Calculated properties

r²SCAN gives KB₅C (P4/nmm) a cell volume per atom of 10 Å³ per atom. vdW-DF-cx gives CsTh₂Te₆ (Immm) a heat of formation of -1.1 eV per atom. r²SCAN gives CuInGe2P4 (I-42m) a cell volume per atom of 21 Å³ per atom. HSE gives tin(II) iodide (SnI₂) (C2/m) a calculated energy gap of 2.0 eV. As measured, SnI2 (C2/m) has an optical gap of 2.57 eV (the direct exciton band, at 13 K, by polarised reflectivity, on a single crystal).